Calculated properties

Na$_2$Te (sodium telluride) (No. 225); PW91; atomic volume 32.8 Å³ per atom; vs experimental value: volume 32.42 Å³/atom (diffraction)
CdHgZnSe$_3$ (cadmium mercury zinc selenide) (No. 156); Stillinger-Weber (force field) (remark: without LO-TO splitting); maximum zone-center phonon frequency (no LO-TO splitting) 314 cm⁻¹
As$_2$Ga$_3$Sb (No. 156); DFT (PBEsol); C44 33.30 GPa
ordered PbS$_{0.75}$Se$_{0.125}$Te$_{0.125}$ (No. 166), -0.5% [0001] uniaxial strain; SCAN; energy relative to the unstrained structure 0.113 meV per atom; uniaxial normal stress (compression negative) -0.259 GPa
ordered GaP$_{0.2}$Sb$_{0.8}$ (No. 123); PET-OMat-S (machine-learned potential); atomic volume 22.3 Å³ per atom
ordered AlSb$_{0.75}$As$_{0.25}$ (No. 38); DFT (PBE) (remark: without LO-TO splitting); maximum zone-center phonon frequency (no LO-TO splitting) 340 cm⁻¹
ordered In$_{0.25}$Ga$_{0.25}$Al$_{0.5}$P (No. 115); GFN1-xTB (tight binding); atomic volume 22.7 Å³ per atom
VSe$_2$ (vanadium selenide) (No. 164); PBE+D3(BJ); mass density 6.136 g cm⁻³; mean distance to the closest neighbouring atom 2.474 angstrom; cell parameter a 3.303 angstrom; c-axis length 5.982 angstrom; average nearest-neighbor distance at the 3-coordinate Se site 2.474 angstrom; vs experimental value: a = 3.358, c = 6.101 Å (1T polytype, 300 K, powder X-ray diffraction)
AlBP$_2$ (No. 156), (0001) plane strained biaxially by -1%; SCAN; theoretical E$_{gap}$ 0.75 eV
BaN$_2$ (barium nitride) (No. 15), -1.2% [100] uniaxial strain; DFT (PBEsol); atomic volume 17.7 Å³ per atom; vs experimental value: unstrained BaN2 (C2/c): volume 18.37 Å³/atom (295 K, diffraction)
C54-Si$_2$Ti; PW91 (remark: doubtful: it includes the strain energy of another functional's geometry); formation energy from the elements -0.53 eV/atom; vs experimental value: formation enthalpy -42.9 kcal/mol (298 K)
AlBNSb (No. 8), -1.5% [010] uniaxial strain; DFT (r2SCAN); longest Sb bond length in the first coordination shell 2.255 angstrom; avg. transverse strain ε$_T$ 0.386 %
Ti$_3$TaNb$_4$Ru$_8$ intermetallic (No. 99), under 4 GPa pressure; PET-OMat-S (machine-learned potential); atomic volume 15.3 Å³ per atom
InGa$_4$YN$_6$ (indium gallium yttrium nitride) (No. 156); rev-vdW-DF2; atomic volume 13.3 Å³ per atom
LiAgO (lithium silver oxide) (No. 216); PBE+D3(BJ) (remark: without LO-TO splitting); maximum zone-center phonon frequency (no LO-TO splitting) 260 cm⁻¹
Ga2AsP (Cm), -1% uniaxial strain along [001]; DFT (PBEsol); atomic volume 21.2 Å³ per atom
Cs$_3$YBr$_6$ (cesium yttrium bromide) (No. 225), under 1.5 GPa pressure; DFT (LDA); theoretical E$_{gap}$ 4.11 eV
NiAl intermetallic (No. 187); MACE-MPA-0 (machine-learned potential); atomic volume 12.4 Å³ per atom; vs experimental value: NiAl (Pm-3m): volume 11.96 Å³/atom (diffraction)
V2O5 (P-1), +3% biaxial strain in the (100) plane, other dimensions held; PBE+D3(BJ) (remark: doubtful); hole effective mass (harmonic mean over directions) 2.498 m0; energy relative to the unstrained structure 20.52 meV per atom
CuPt-ordered InGaP2 (R3m), -0.75% biaxial strain in the (0001) plane; DFT (PBE); hole effective mass (harmonic mean over directions) 0.149 m0; energy relative to the unstrained structure 1.289 meV per atom; average in-plane stress (tensile positive) -1.106 GPa
Zn2SeTe (P3m1), -0.75% biaxial strain in the (11-20) plane; DFT (PBE); lowest optical phonon frequency at Γ (imaginary shown as negative) 43.20 cm⁻¹
Bi$_2$GeTe$_4$ (No. 166), under 8 GPa pressure; GFN1-xTB (tight binding) (remark: without LO-TO splitting); maximum zone-center phonon frequency (no LO-TO splitting) 191 cm⁻¹; vs experimental value: Bi2GeTe4 (R-3m) at ambient pressure: highest zone-centre phonon 159.8 cm⁻¹ (single crystal, 4 K, Raman scattering)
InSe (indium selenide), freestanding sheet; rSCAN; IP 6.29 eV
jadeite (AlNaO$_6$Si$_2$), (001) plane strained biaxially by +0.75%; DFT (r2SCAN); longest Si bond length in the first coordination shell 1.644 angstrom; (001) out-of-plane strain -0.363 %